Calculated properties

In2Al2Sb3As [P-4m2] by SevenNet-l3i5 (machine-learned potential) -> bulk modulus K 45 GPa
Ta2O5 [Pmmn], (001) in-plane biaxial strain of -1% by r2SCAN+SOC -> volume per atom 14 Å^3/atom [measured: unstrained Ta2O5 (Pmmm): volume 12.73 Å³/atom (diffraction)]
alpha-Ta2C [P-3m1] by DFT-r2SCAN -> density of states within about 0.4 eV of the Fermi energy 0.250 states/eV per atom
GaAl2P2N [Imm2] by TASK -> average electron effective mass 0.33 m0
Sn5S2Se3 [I4/mmm], using the Pb5S2Se3 cell parameters by DFT-PBEsol -> softest optical mode frequency at q = 0 (negative if unstable) -86.96 cm⁻¹
Mg2SnGeSe6 [R3] by DFT-r2SCAN -> mass per unit volume 5.028 g/cm³, average nearest-neighbor distance ⟨dNN⟩ 2.605 angstrom, lattice constant a 6.700 angstrom, unit cell dimension c 18.19 angstrom, ⟨d⟩ from the Se site to its 4 NNs 2.686 angstrom
CaLa2Al2 [Cmmm] by HISS -> calculated band gap Eg 0.0 eV
LaAuCo2 [R3m] by AM05 -> density of states within about 0.2 eV of the Fermi energy 0.710 states/eV per atom, avg. Fermi velocity vF 2.494 10⁵ m/s, spin polarization around the Fermi energy -38.15 %, largest on-site spin moment 1.530 Bohr magnetons
SrBiBS4 [C2/m], biaxially strained by +2.4% in the (100) plane, cell otherwise fixed by DFT-PBEsol (remark: without LO-TO splitting) -> highest-frequency Γ mode without LO–TO splitting 881 cm⁻¹
SiSn [R-3m], +1% uniaxial deformation along [0001] by GFN1-xTB (tight binding) -> volume per atom 27 Å^3/atom
Hg5S4Te [I-4m2] by DFT-r2SCAN (remark: without LO-TO splitting) -> highest-frequency Γ mode without LO–TO splitting 256 cm⁻¹
Ti5Pb [Cmmm] by PET-OMAD-S (machine-learned potential) -> volume per atom 18 Å^3/atom
Ba2PdPtTe2 [Pc] by DFT-PBEsol -> highest Γ-point phonon frequency of the simulation cell 173.5 cm⁻¹, excess enthalpy over a mechanical mixture of I41md BaPdTe and I41md BaPtTe 0.694 meV per atom
L12 TaCo3 [Pm-3m] by DFT-HSE06 (remark: without LO-TO splitting) -> highest-frequency Γ mode without LO–TO splitting 308 cm⁻¹
Sc3AgZn3Si2 [P-62m] by PET-MAD-S 1.6 (machine-learned potential) (remark: without LO-TO splitting) -> highest-frequency Γ mode without LO–TO splitting 313 cm⁻¹
TiSi4C5 [I-4], (001) in-plane biaxial strain of +3.6% by MS0 -> energy relative to the unstrained structure 29.02 meV per atom, mean in-plane stress σ∥ (positive = tensile) 11.46 GPa